- GaGe2SbS5 in P3m1: DFT (LDA) calculated energy gap 0.2 eV
- Na3InS2 in Pmmm: HSEsol calculated energy gap 0.0 eV
- Nb3TiC2N2 in P3m1, biaxially strained by +1% in the (0001) plane: DFT (r2SCAN) calculated energy gap 0.0 eV
- W3CrC2N2 in Fmm2, biaxially strained by +1.2% in the (001) plane: DFT (PBEsol) calculated energy gap 0.0 eV
- ZnSnAs2 in I-42d, on the lattice of ZnSnSb2: WC calculated energy gap 0.0 eV [experiment: unstrained ZnSnAs2 (high-temperature): band gap 0.7 eV (298 K, approximate)]
- CuMgSbBr in P4/mmm: PBEsol+D3(BJ) calculated energy gap 0.0 eV
- GaAgCs2Cl6 in P4/mmm: hybrid DFT (HSE06) calculated energy gap 0.0 eV
- TiLi4CO6 in C2, biaxially strained by -3% in the (001) plane: MS2 calculated energy gap 4.7 eV
- hcp Co: optB88-vdW calculated energy gap 0.0 eV [experiment: band gap 0 eV (a metal, no gap)]
- NbTaK2O6 in P4/mmm, uniaxial [100] strain of +3%: hybrid DFT (HSE06) calculated energy gap 2.9 eV [experiment: unstrained KTa0.5Nb0.5O3 (alloy): band gap 3.6 eV]
- ordered SnS0.5Se0.5 in R-3m: PBE0@PBE (remark: doubtful: the step to a band edge, which was taken from another method's bands, may not hold here) calculated energy gap 0.0 eV
- ZnCd2MgO4 in Pm, +3.6% biaxial strain in (001), no Poisson relaxation: PBE+D4 calculated energy gap 0.5 eV
- Cd3SeTe2 in P3m1, at 4.5 GPa: HSE06@PBE calculated energy gap 1.2 eV
- Cd2ZnS3 in I-4m2, +1.5% biaxial strain in the (001) plane: HSE06@PBE calculated energy gap 2.2 eV
- cubic perovskite PbSnO3 in Pm-3m: HSE06@PBE calculated energy gap 3.1 eV [experiment: PbSnO3 (Fd-3m): band gap 2.8 eV (powder, UV-vis diffuse reflectance)]
- ordered Al0.8Ga0.2N in R3m, biaxially strained by +0.8% in the (0001) plane: DFT (PBEsol) calculated energy gap 2.9 eV
- GeS2 in P4_2/nmc: B3LYP calculated energy gap 2.5 eV [experiment: GeS2 (amorphous): optical gap 3.15 eV]
- Ni2Nb8SiSb in P422: RPBE calculated energy gap 0.0 eV
- Sn8AuPd in C222: rev-vdW-DF2 calculated energy gap 0.0 eV
- SnTh in Pm-3m: r2SCAN+D3(BJ)-ATM calculated energy gap 0.0 eV
- TiPbSr2O6 in P4mm, strained +4.5% in shear between [110] and [001]: GW (G₀W₀@PBE) calculated energy gap 1.3 eV
- Sr2PbSnO6 in P4/mmm: vdW-DF-C09 calculated energy gap 0.0 eV
- Hf3Sr4O10 in I4/mmm, same cell size and shape as Sr4Ti3O10: DFT (r2SCAN) calculated energy gap 4.4 eV
- Hg4SSeTe2 in P-42m, same cell size and shape as Cd4SSeTe2: PBEsol+D3(BJ) calculated energy gap 0.0 eV
- Ga5YN6 in P-3m1: DFT (PBEsol) calculated energy gap 0.5 eV
- InCl in Cmcm, uniaxial [010] strain of -2.4%: DFT (PBEsol) calculated energy gap 0.7 eV
- B2AlSb3 in C222_1: DFT (PBEsol) calculated energy gap 0.3 eV
- forsterite (Mg2SiO4) in Pnma, under 6 GPa pressure: HSE06@PBE calculated energy gap 6.9 eV [experiment: Mg2SiO4 (forsterite, Pnma) at ambient pressure: band gap 8.7 eV (300 K, normal-incidence specular reflectance)]
- VZrSr2O6 in P4/mmm, +4.5% biaxial strain in (001), no Poisson relaxation: hybrid DFT (HSE06) (remark: doubtful: the run may have ended in a false, metastable or unconverged electronic or spin state) calculated energy gap 0.0 eV
- Mo2Se3Te in P3m1, +1.2% biaxial strain in the (0001) plane: HSE06@PBE calculated energy gap 1.0 eV [experiment: Mo2Se3Te (alloy, P63/mmc): optical gap 1.42 eV (1 layer, photoluminescence peak)]
- AlGa2C2 in I4/mmm: DFT (PBE) calculated energy gap 0.0 eV
- Ga5MgP4 in R3m: RPBE calculated energy gap 0.0 eV